First-principles data

* Zr3S2Se4 (C2/m, No. 12): sX-LDA (remark: doubtful) conduction-band effective mass 0.51 m0
* Mg4Ag3Sn (R-3m): HSE06 theoretical bandgap 0.0 eV
* CaMgCu intermetallic (P4/nmm, No. 129), (100) surface, 8.5 Å film: r2SCAN+D3(BJ) γ_surf 0.9 J/m2
* CuAsF5 (C2/c, No. 15), nanosheet, 1 layer: r2SCAN+D3(BJ) (remark: not the ground state) hole conductivity effective mass (directional harmonic mean) 1.461 m0, maximum local spin moment 0.783 μB
* Mg2Si (magnesium silicide) (Pnma, No. 62), (010) surface, 8.3 Å film: r2SCAN γ_surf 0.9 J/m2
* CsCl-type RuSi (Pm-3m), Fe substituting for Si, 1 in 16: LDA D(E) averaged from about 0.4 eV below to about 0.4 eV above E_F 0.295 states/eV per atom, spin polarization near the Fermi level -26.58 %, total magnetic moment per cell 4.005 μB, maximum local spin moment 2.933 μB
* BiSb3Te6 (Imm2), (100) surface, 6.5 Å film: r2SCAN (remark: doubtful) D(E) averaged from about 0.2 eV below to about 0.2 eV above E_F 0.384 states/eV per atom
* Au2Ag6Sb (gold silver antimonide), slab cut parallel to the (010) plane, about 13 Å thick (on the ordered crystal's own axes), with Mg for the outermost Ag: PBEsol avg. NN distance r_NN 2.798 Å, thickness between the outermost atoms 11.73 Å, distance from a substituent to the closest unsubstituted atom of the slab 2.695 Å
* CdHg2Te3 (cadmium mercury telluride) (F222, No. 22): PET-MAD-S 1.6 (machine-learned potential) E_f -0.1 eV per atom
* GeCSi6 (Cmm2, No. 35): r2SCAN+rVV10 (remark: doubtful: it includes the strain energy of another functional's geometry) energy relative to the composition-weighted average of GeSi3 and CSi3 in their Cmme forms -90.81 meV per atom
* Fe4Pt4Ni (I4/mmm), (100) surface, 8.1 Å film: LDA D(E) averaged from about 0.2 eV below to about 0.2 eV above E_F 1.098 states/eV per atom, spin polarization near the Fermi level -54.26 %, maximum local spin moment 3.009 μB
* ZnAl2Se4 (zinc aluminum selenide) (I-42m, No. 121), (101) surface, 4.9 Å film: vdW-DF2 theoretical E_g^dir 1.686 eV [measured: ZnAl2Se4 (I-4): band gap 3.52 eV (at 13 K, by optical spectroscopy, on a single crystal)]
* Fr2NbSeBr5 (I4mm, No. 107), neutral missing Fr atom, 36-atom cell, from the pure elements: PET-MAD-S 1.6 (machine-learned potential) defect formation enthalpy ΔH_f 4.0 eV
* Co2AgCu intermetallic (R3m, No. 160), (11-20) surface, 7.8 Å film: HSE12s (remark: doubtful: the run may have ended in a false, metastable or unconverged electronic or spin state) total magnetic moment per atom 1.1 μB/atom
* V2MoAu (P4/mmm), (110) surface, 11.0 Å film: WC D(E) averaged from about 0.2 eV below to about 0.2 eV above E_F 1.121 states/eV per atom
* stannite-type Cu2ZnGeSe4: LDA theoretical highest occupied to lowest unoccupied eigenvalue gap 0.000 eV, theoretical maximum bandgap in the neighbourhood of the Fermi energy 0.283 eV [measured: Cu2ZnGeSe4 (tetragonal): band gap 1.63 eV]
* Cr3B2 (chromium boride) (P4/mbm, No. 127), neutral interstitial H, 30-atom cell, B-rich: PBEsol defect formation enthalpy ΔH_f 0.6 eV
* Ti2FeRh5B2 (titanium iron rhodium boride) (P4/mbm, No. 127), neutral missing Rh atom (4-fold site), 40-atom cell: PBEsol D(E) averaged from about 0.4 eV below to about 0.4 eV above E_F 0.706 states/eV per atom, maximum local spin moment 3.101 μB
* TiFePt2 intermetallic (P4/mmm, No. 123), neutral missing Fe atom, 32-atom cell: r2SCAN (remark: doubtful) D(E) averaged from about 0.4 eV below to about 0.4 eV above E_F 0.468 states/eV per atom, spin polarization near the Fermi level -56.24 %, total magnetic moment per cell 13.52 μB, maximum local spin moment 2.927 μB
* MgZrCo intermetallic (Cmcm, No. 63), neutral missing Zr atom, 36-atom cell: HSE12s D(E) averaged from about 0.4 eV below to about 0.4 eV above E_F 0.475 states/eV per atom, spin polarization near the Fermi level -1.36 %, maximum local spin moment 1.904 μB
* NbW2 intermetallic (Cmmm, No. 65), (100) surface, 9.5 Å film: r2SCAN+SOC D(E) averaged from about 0.2 eV below to about 0.2 eV above E_F 0.798 states/eV per atom
* (101) ScCuOS surface (P4/nmm, No. 129), 6.6 Å film: PBEsol conduction band minimum below the vacuum level 3.2 eV
* Sc4HfN4 (scandium hafnium nitride) (I4/m, No. 87): PBEsol D(E) averaged from about 0.4 eV below to about 0.4 eV above E_F 0.315 states/eV per atom
* HfNb2Ga2 intermetallic (P4/mbm, No. 127): PET-OMAD-S (machine-learned potential) atomic volume 17 Å³/atom
* V4Pd5 intermetallic, slab cut parallel to the (001) plane, about 7 Å thick: HSE06 workfunction 4.2 eV
* Hf3TaAl2C2 (hafnium tantalum aluminum carbide) (P3m1, No. 156), Zr substitutional on Hf (site 2 of 3), 1 in 12: MS-PBEl D(E) averaged from about 0.4 eV below to about 0.4 eV above E_F 0.319 states/eV per atom
* nevskite (BiSe) (P-3m1), Si substituting for Bi (site 2 of 3), 5.56% Si: vdW-DF-C09 theoretical highest occupied to lowest unoccupied eigenvalue gap 0.000 eV
* (010) Cu2SiSeTe2 surface (Cmc21, No. 36), 3.5 Å film: PBEsol conduction band minimum below the vacuum level 3.8 eV
* Na4Al2Sc2Te5Se3 (Cm, No. 8): B3PW91 (remark: doubtful: it includes the strain energy of another functional's geometry) energy relative to the composition-weighted average of Na2AlScTe4 and Na2AlScSe4 in their P2/m forms 19.76 meV per atom
* KGeVCl6 (P312): HSE06 atomic volume 29 Å³/atom
* Co2PdNi3 intermetallic (C2/m, No. 12), (010) surface, 11.4 Å film: r2SCAN avg. NN distance r_NN 2.459 Å, distance between the top and bottom atomic planes of the slab 10.05 Å, closest atom–atom distance 2.423 Å
* NbTaGe2Sb2 (P4mm, No. 99): HSE06 theoretical bandgap 0.0 eV